{"compound": "CoNiSn", "space_group": "P3m1", "method": "DFT-PBE", "remark": "doubtful", "volume [Å³/atom]": 14.1, "measured": "CoNiSn (P63/mmc): volume = 12.76 Å³/atom (diffraction)"}